DFT results

r2SCAN predicts that Sc2TaNbSe8 (space group C2) (remark: without LO-TO splitting) has an ω_max(Γ) of 280 cm-1.
r2SCAN predicts that CaPbSe2 (space group Cmmm) has an a-axis lattice constant of 6.067 Å, a b-axis length of 6.075 Å, a c of 6.073 Å, a ρ of 6.013 g/cc, an average distance from each atom to its closest neighbor of 3.034 Å and a mean Pb–neighbor distance (6 nearest neighbors) of 3.036 Å.
r2SCAN predicts that CaAuAg (space group Imma) (in the CaRhAg lattice) has an average distance from each atom to its closest neighbor of 2.887 Å and a mean distance d_avg of the 6 nearest atoms from the Au site of 2.736 Å.
In the lab, unstrained SiO2 (P3221) shows a volume of 12.54 Å³/atom (diffraction). non-SCC DFTB (tight binding) predicts that beta-cristobalite SiO2 (space group I-42d) (-1% uniaxial strain along [110]) has a cell volume per atom of 13.9 Å3/atom.
r2SCAN predicts that CaCo2Si2 (space group I4/mmm) ((001) in-plane biaxial strain of -1.2%) (remark: without LO-TO splitting) has an ω_max(Γ) of 415 cm-1.
LDA predicts that ordered CdSe0.5S0.5 (space group P-4m2) (remark: doubtful: it includes the strain energy of another functional's geometry) has a formation energy referenced to the F-43m phases of CdS and CdSe of 5.779 meV atom⁻¹.
Experimentally, HfS2 (P-3m1) has a band gap of 1.96 eV (n-type). HSE06+D3(BJ) predicts that hafnium disulphide (space group Pa-3) has a calculated Eg of 1.22 eV.
PBEsol gives LuScB2O6 (space group R-3) (in the LuAlB2O6 lattice) a calculated direct band gap of 4.769 eV.
r2SCAN gives Y2Mn2CoCuGe4 (space group C222) a ρ of 6.812 g/cc, an average distance from each atom to its closest neighbor of 2.563 Å, an a-axis lattice constant of 5.683 Å, a b-axis length of 10.57 Å, a c of 5.687 Å and a mean distance d_avg of the 4 nearest atoms from the Cu site of 2.478 Å.
GLLB-SC gives tetragonal BaO2 (space group I4/mmm) (-3% uniaxial strain along [100], other dimensions held) a calculated Eg of 5.48 eV.
PBEsol predicts that wolframite-type scandium niobate has a cell volume per atom of 11.5 Å3/atom.
r2SCAN+D3(BJ)-ATM predicts that MoSiGe (space group P3_212) ((0001) in-plane biaxial strain of -0.75%) has a cell volume per atom of 13.9 Å3/atom.
GFN1-xTB (tight binding) predicts that ordered GaP0.8Sb0.2 (space group Imm2) (remark: without LO-TO splitting) has an ω_max(Γ) of 337 cm-1.
LDA gives Ta2AuAl (space group I4/mmm) a density of states N(E) averaged over approximately EF ± 0.2 eV of 0.624 states/eV per atom and a Fermi-surface average of vF of 4.388 10⁵ m/s.
HSE06 gives Be3ZnSe4 (space group P-43m) a calculated Eg of 3.59 eV.
PBEsol gives LaAuZn2Sn (space group I4mm) a density of states N(E) averaged over approximately EF ± 0.2 eV of 0.417 states/eV per atom, a polycrystalline shear modulus in the Voigt-Reuss-Hill approximation of 28.98 GPa, an E_VRH of 78.02 GPa, an elastic modulus C11 of 132.4 GPa, an elastic modulus C12 of 47.49 GPa and an elastic modulus C13 of 73.32 GPa.